Eliashberg theory (on r2SCAN's linear response, with PBEsol's spin-orbit correction) gives ScTaC (Pmmn, No. 59) a Sommerfeld coefficient γ (r2SCAN, SOC-corrected where applicable) of 2.66 mJ/(mol K²), an anisotropic Eliashberg Tc (r2SCAN, with any spin-orbit correction) of 0.0 K, a λep of 0.25, a superconducting transition temperature from isotropic Eliashberg theory of 0.0 K, a λ⟨ω²⟩ (r2SCAN, with any SOC correction) of 418 meV² and a logarithmic moment ω_log of the Eliashberg spectral function at the r2SCAN level, after any spin-orbit correction of 26.0 meV. r²SCAN predicts that B2 YMg (Pm-3m, No. 221) has a ΔHf of -0.1 eV atom⁻¹. In experiments on it, the formation enthalpy is -25.2 kJ/mol (powder). HSE06 gives Ag2HgGeSe4 (I-42m, No. 121) a ΔHf of -0.3 eV atom⁻¹. r²SCAN predicts that Ge3P4 (P-43m, No. 215) has a r2SCAN BTE lattice thermal conductivity along c at room temperature of 24.62 W/(m K). r2SCAN+rVV10 predicts that SnS2 (stannic sulfide) (Fd-3m, No. 227) has a lowest optical phonon frequency at Γ of 63 cm⁻¹, a maximum zone-center phonon frequency with LO-TO splitting of 340 cm⁻¹ and a reciprocal effective permittivity for polarons (1/ε∞ − 1/ε0) of 0.0748. r2SCAN's bands fitted to HSE06's (with spin-orbit coupling) predicts that ScInS3 (I41/amd, No. 141) (temperature: 600, bands: hse06, carriers: electrons, doping: 19) has a bandgap of the input band structure (HSE06 with SOC) of 2.41 eV. r²SCAN predicts that LiMoS2 (P-1, No. 2) has a magnetic moment per atom of 0.0 μ_B/atom. strained cells' stresses (r2SCAN+rVV10) predicts that Mg2TeSe (R3m) has a P-wave modulus (AMSET input) of 63 GPa. r2SCAN+rVV10 gives chalcopyrite magnesium germanium diphosphide a maximum directional lattice thermal conductivity at room temperature from the Boltzmann transport equation with r2SCAN of 24.85 W/(m K). r²SCAN gives CaAgSn (P-6m2, No. 187) a bulk modulus B of 53 GPa. r²SCAN predicts that Nb2Co3Si (P63/mmc) has a ΔHf of -0.4 eV atom⁻¹. HSE06 with spin-orbit coupling predicts that KLaO2 (R-3m, No. 166) has a SOC-included electronic gap at the HSE06 level of 5.13 eV and a topological gap (HSE06) of 0.00 eV. Boltzmann equation in r2SCAN gives NaGaTe2 (I4/mcm, No. 140) an average phonon linewidth-to-frequency ratio at room temperature from the Boltzmann transport equation with r2SCAN of 10.10 %. Boltzmann equation in r2SCAN+rVV10, with Cu's mass set to 107.9 gives CuInSiS4 (I-4, No. 82) (temperature: 300, mass of: Cu, mass: 107.9) an off-diagonal share of the phonon thermal conductivity at room temperature from r2SCAN Boltzmann transport with one atomic species assigned a different mass of 1.27 %, a four-phonon contribution to the total scattering rate of heat-carrying phonons at room temperature with one element's mass modified (BTE, r2SCAN) of 14.3 %, a mean free path Λ50 at which the normalized cumulative κ_lat reaches 0.5 (r²SCAN BTE, one element's mass modified, T = 300 K) of 131.7 nm, a κph,a (300 K, r2SCAN BTE, modified mass for one atomic species) of 5.29 W/(m K), a r2SCAN lattice thermal conductivity κ_lat in the b direction at room temperature from the Boltzmann transport equation with one element's mass altered of 5.29 W/(m K) and a κph ∥ c (300 K, phonon BTE, DFT-r2SCAN, modified mass for one element) of 7.12 W/(m K). HSE06 gives Sr4Nb2O9 (P-3c1, No. 165) a computed Eg of 5.4 eV. r²SCAN gives ScMnSi (P-62m, No. 189) a ΔHf of -0.7 eV atom⁻¹. r2SCAN+rVV10 predicts that LiCdCl3 (Pnma, No. 62) has a ρ_calc of 3.27 g/cc, an E_hull (compound itself excluded from the hull) of 91 meV/atom and a cohesion energy of 2.99 eV atom⁻¹. r²SCAN predicts that RbLiZn2O3 (P42/mnm, No. 136) has a modulus of rigidity of 38 GPa and an E of 98 GPa. HSE06 gives KCa(CO3)F (potassium calcium fluorocarbonate) (P-6m2, No. 187) a computed Eg^dir of 6.17 eV. phonons at Γ and the response to a field (r2SCAN+rVV10) gives wurtzite-derived magnesium germanium nitride a static dielectric constant used in AMSET of 8.6 and an effective energy of the polar optical phonons of 92 meV. r²SCAN gives urea (carbamide) a magnetic moment per atom of 0.0 μ_B/atom. r²SCAN gives MgB9N (R-3m, No. 166) a modulus of rigidity of 179 GPa and an E of 421 GPa. r2SCAN's bands fitted to HSE06's (with spin-orbit coupling) gives Na2MgGeO4 (Pc, No. 7) a bandgap of the input band structure (HSE06 with SOC) of 5.16 eV. r²SCAN gives CsCl-type ScIr a ΔHf of -1.1 eV atom⁻¹. Measurements on it find a formation enthalpy of -180 kJ/mol (give or take 0.031, by direct synthesis calorimetry).